Simulation summary

C9H16N3O5P in P-1 | r2SCAN+rVV10 | volume 8.6 Å³/atom
Cu5Ni2Pt in I4/mmm | r2SCAN meta-GGA | volume 11.7 Å³/atom
Ru4Sc3Si in P4/mmm | r2SCAN meta-GGA | volume 15.2 Å³/atom
As4CoCu3La2 in P-4m2 | r2SCAN meta-GGA | volume 18.1 Å³/atom
ordered LaNi2Ga0.5Al0.5 in P-3m1 | r2SCAN meta-GGA | volume 18.4 Å³/atom
CaCuGe2O6 in P21/c | r2SCAN+U | volume 11.8 Å³/atom [measured: volume = 11.71 Å³/atom (150 K, diffraction)]
C20H14CdO10 in P-1 | r2SCAN+rVV10 | volume 9.5 Å³/atom [measured: volume = 9.88 Å³/atom (110 K, diffraction)]
Ag5In in Amm2 | r2SCAN meta-GGA | volume 18.1 Å³/atom
Ba3AgGa4 in Pmmn | r2SCAN meta-GGA | volume 30.4 Å³/atom
Cl6CsLiNb in P-31c | r2SCAN+rVV10 | volume 30.8 Å³/atom
CuMn3Ti4 in Pmmm | r2SCAN meta-GGA | volume 14.5 Å³/atom
Al(OH)2I·2H2O in C2/c | r2SCAN+rVV10 | volume 11.8 Å³/atom [measured: volume = 12.00 Å³/atom (296 K, diffraction)]
CaPb3S4 in Cmmm | r2SCAN+rVV10 | volume 25.5 Å³/atom
CuMn2O4 in Imma | r2SCAN+U | volume 10.5 Å³/atom [measured: CuMn2O4 (Fd-3m): volume = 10.25 Å³/atom (diffraction)]
BaFO5SeV in Pbca | r2SCAN meta-GGA | volume 15.5 Å³/atom [measured: volume = 15.45 Å³/atom (293 K, diffraction)]
FePdZr2 in P4/mmm | r2SCAN meta-GGA | volume 17.6 Å³/atom
Co6PaSi4 in P-6m2 | r2SCAN meta-GGA | volume 12.2 Å³/atom
GeRb4Se4 in P42/nmc | r2SCAN+rVV10 | volume 35.6 Å³/atom
O3Rb4Tl in Cc | r2SCAN+rVV10 | volume 25.0 Å³/atom
Ba2Pd7 in R-3m | r2SCAN meta-GGA | volume 20.1 Å³/atom
Rb4H4Te2O10·10H2O in P-1 | r2SCAN meta-GGA | volume 10.6 Å³/atom
Mg16TiAl12 in I-43m | r2SCAN meta-GGA | volume 19.4 Å³/atom
Mg2PPd3 in R-3m | r2SCAN meta-GGA | volume 15.8 Å³/atom
Ba4Sr3Zn in P4/mmm | r2SCAN meta-GGA | volume 54.3 Å³/atom